* MnPdNiGa (I-4m2), under biaxial strain of +2% in the (001) plane: DFT-PBEsol volume per atom 13.0 Å³/atom
* Li3BrI2 (Imm2): DFT-PBEsol elastic Debye temperature θD 135.9 K
* Ta6CrMo5 (Immm), -1.5% biaxial strain in the (010) plane: DFT-HSE06 density of states within about 0.4 eV of the Fermi energy 0.642 states/eV per atom, ΔE vs. the undeformed cell 8.517 meV per atom, average in-plane normal stress (+ tensile, − compressive) -6.124 GPa
* LaScO3 (Imma): DFT-r2SCAN isotropic shear modulus μ (Hill approximation) 82.01 GPa, aggregate Young's modulus Y (VRH) 210.6 GPa, Hill-averaged Poisson ratio 0.284, polycrystalline longitudinal elastic wave velocity vl 6.870 km/s, transverse elastic wave velocity in the polycrystal 3.774 km/s
* TlCaSbCl6 (P312), constrained to the CsCaSbCl6 lattice: TASK (remark: doubtful) harmonic mean of the directional hole effective masses 3.869 m₀
* NbCo4Al5 (P4/mmm): DFT-PBEsol calculated energy band gap 0.00 eV
* C4H12Ag2N4O8Pt (P21/c), under 2 GPa pressure: HSE06+D3 calculated energy band gap 2.62 eV
* BaYSb (I4/mmm), constrained to the BaYBi lattice: DFT-r2SCAN average nearest-neighbor distance ⟨dNN⟩ 3.417 Å, ⟨dNN⟩ (Sb site, 9-fold coordination) 3.520 Å
* LaSb2 (P4/nmm): DFT-PBEsol crystal density 7.240 g/cm³, average nearest-neighbor distance ⟨dNN⟩ 3.201 Å, unit-cell parameter a 4.518 Å, lattice parameter c 8.594 Å, ⟨dNN⟩ (La site, 9-fold coordination) 3.300 Å
* Cl (P21/c): SevenNet-l3i5+D3(BJ) (machine-learned potential) (remark: doubtful: it relaxed to a cell whose proportions differ from the given one's by over 8%) volume per atom 28.1 Å³/atom; vs lab value: Cl (Cmce): volume = 29.05 Å³/atom (diffraction)
* Sc4SbS2 (Cmcm), under biaxial strain of -1.5% in the (001) plane: PET-OMAD-S (machine-learned potential) volume per atom 19.4 Å³/atom
* Hg2Ge2PAs3 (C2), under biaxial strain of -0.5% in the (001) plane: DFT-PBEsol ΔE vs. the undeformed cell 0.517 meV per atom, average in-plane normal stress (+ tensile, − compressive) -0.614 GPa
* stannite-type Cu2MnGeSe4: DFT-r2SCAN unit-cell parameter a 5.680 Å, lattice parameter c 11.06 Å, crystal density 5.308 g/cm³, average nearest-neighbor distance ⟨dNN⟩ 2.422 Å; vs lab value: Cu2MnGeSe4 (orthorhombic, Pmn21): density = 5.27 g/cm³ (experimental density)
* As2O2Te (I4/mmm): SCAN+rVV10 volume per atom 15.5 Å³/atom
* ScCrW4 (Cm), under 1.5 GPa pressure: DFT-PBEsol density of states within about 0.2 eV of the Fermi energy 0.709 states/eV per atom
* Sr2Pd4As3Pb (P-4m2): DFT (LDA) (remark: doubtful: it includes the strain energy of another functional's geometry) formation energy -0.70 eV per atom
* Na2La2NCl5 (I4/mmm): rev-vdW-DF2 volume per atom 27.4 Å³/atom
* Y2Al3 (Cmcm): rMS-RPBEl density of states within about 0.2 eV of the Fermi energy 0.747 states/eV per atom
* RuNi5Si6 (Pmm2): DFT-r2SCAN formation energy -0.44 eV per atom
* Co3Cu2AgIn2 (R3m): r²SCAN+rVV10 (remark: doubtful: it includes the strain energy of another functional's geometry) formation energy 0.24 eV per atom
* modified spinel Mg2SiO4, under 10 GPa pressure: DFT-PBEsol volume per atom 9.2 Å³/atom; vs lab value: Mg2SiO4 (Imma) at ambient pressure: volume = 9.62 Å³/atom (diffraction)
* CuCNSe (P63mc): TPSSh calculated energy band gap 2.88 eV
* Ba3SrZn3Cl14 (P31m): DFT-r2SCAN crystal density 3.665 g/cm³, average nearest-neighbor distance ⟨dNN⟩ 2.583 Å, unit-cell parameter a 8.636 Å, lattice parameter c 8.361 Å, d_avg (Cl site to first-shell neighbours) 2.721 Å
* GeSn8C (R3m), at 1.5 GPa: DFT-r2SCAN volume per atom 29.3 Å³/atom